formula & space group & expt. & method & remark & calculated band gap [eV] \\
\hline
Al$_2$GaP$_3$ & Cc & - & GW (G₀W₀@HSE06) & - & 2.74 \\
CoRe$_3$Er$_2$ & P6$_3$/mmc & - & r2SCAN & 4f levels left out & 0.00 \\
Mn$_5$Sr$_5$O$_{13}$ & P4/m & - & r2SCAN+U & - & 1.11 \\
Sr$_2$TeF$_2$ & I4/mmm & - & GW (G₀W₀@HSE06) & - & 4.22 \\
rutile-type rhodium dioxide & - & - & r2SCAN & - & 0.00 \\
InTl$_2$LiF$_6$ & Fm$\bar{3}$m & - & HSE06 & - & 5.14 \\
Ba2Cu2O3 & C2/m & - & HSE06 & - & 3.53 \\
Mg$_2$PbF$_6$ & P$\bar{3}$1m & - & HSE06 & - & 6.74 \\
Zn$_2$SrN$_2$ & P$\bar{3}$m1 & band gap = 1.6 eV (powder) & HSE06 & - & 1.66 \\
CoFe$_6$Si & P4/mmm & - & r2SCAN & - & 0.00 \\
InP (indium phosphide) & - & band gap = 1.35 eV (300 K) & HSE06 & - & 1.35 \\
AlN (aluminum nitride) & - & band gap = 6.2 eV (2H, 300 K) & HSE06 & - & 5.62 \\
Sr3TeO4Br2 & Amm2 & - & HSE06 & - & 4.59 \\
Rb2Mn3S4 & Ibam & - & HSE06 & - & 3.48 \\
In$_2$GeSe & I$\bar{4}$2d & - & HSE06 & - & 0.39 \\
PdRhLa$_3$ & R3 & - & r2SCAN & - & 0.00 \\